DFT results

When Ti2InC (P63/mmc) is calculated with PBE+D3, the V/N is 14.6 Å3/atom.
When AlScO3 perovskite is calculated with AM05, the V/N is 9.3 Å3/atom. In experiments on it, the volume is 9.30 Å³/atom (283 K, diffraction).
When NiSO4 (No. 63) is calculated with RPBE, the V/N is 11.7 Å3/atom. Experiment gives it a volume of 10.68 Å³/atom (diffraction).
When chalcopyrite FeAgSe2 is calculated with r²SCAN0, the V/N is 24.5 Å3/atom.
When NiLa (No. 63) is calculated with r²SCANh, the V/N is 22.8 Å3/atom.
When AlCr2C MAX phase is calculated with BLYP, the V/N is 11.6 Å3/atom.
When hexagonal P4O10 (No. 161) is calculated with HSE06+D3, the V/N is 13.9 Å3/atom. Measurements on it find a volume of 14.48 Å³/atom (diffraction).
We ran DFT-PBEsol on Mo3Fe2O8 (No. 186) and found that its V/N is 10.8 Å3/atom. In experiments on it, the volume is 11.20 Å³/atom (diffraction).
When OsCa3LiO6 (No. 167) is calculated with LAK, the V/N is 12.4 Å3/atom. Experimentally, OsCa3LiO6 (R-3c) has a volume of 12.17 Å³/atom (290 K, diffraction).
We ran revPBE on V4Ba3O13 (No. 15) (remark: it relaxed far from the starting structure) and found that its V/N is 18.5 Å3/atom. Experimentally, it has a volume of 16.68 Å³/atom (diffraction).
We ran DFT-PBEsol on InNaSe2 (No. 166) and found that its V/N is 23.8 Å3/atom. Experiment gives it a volume of 23.79 Å³/atom (diffraction).
We ran r²SCAN0 on Zn2GeO4 (No. 148) and found that its V/N is 13.1 Å3/atom. Experiment gives it a volume of 13.41 Å³/atom (diffraction).
When Os2Si3 (No. 60) is calculated with r²SCANh, the V/N is 13.9 Å3/atom. Experiment gives it a volume of 13.74 Å³/atom (diffraction).
When ZrS3 (No. 11) is calculated with PBE+D3, the V/N is 20.3 Å3/atom.
When UB4 (No. 127) is calculated with DFT-PBEsol, the V/N is 9.5 Å3/atom. In the lab, UB4 (P4/mbm) shows a volume of 9.96 Å³/atom (diffraction).
We ran r²SCAN0 on tetragonal spinel NbZnLiO4 and found that its V/N is 10.9 Å3/atom. When it is measured, the volume is 11.07 Å³/atom (293 K, diffraction).